We ran HSE06 on CoPt3 intermetallic [P4/nmm] (on the lattice of CoMn3) (remark: doubtful) and found that its maximum site-projected spin moment is 1.812 μ_B. When unstrained CoPt3 (Pm-3m) is measured, the ordered moment is 1.64 μB (for Co, polarized neutron diffraction).
When Ta2SnS4Te2 [P3m1] is calculated with rev-vdW-DF2, the density of states within about 0.2 eV of the Fermi energy is 0.691 states/eV per atom.
When Sc5CoGa4 intermetallic [P4/mmm] is calculated with PBEsol+DMFT, the calculated energy band gap is 0.00 eV.
We ran revTPSS on Ca3Ag2Al intermetallic [P4/mmm] (remark: doubtful: it includes the strain energy of another functional's geometry) and found that its E_form is -0.19 eV atom⁻¹.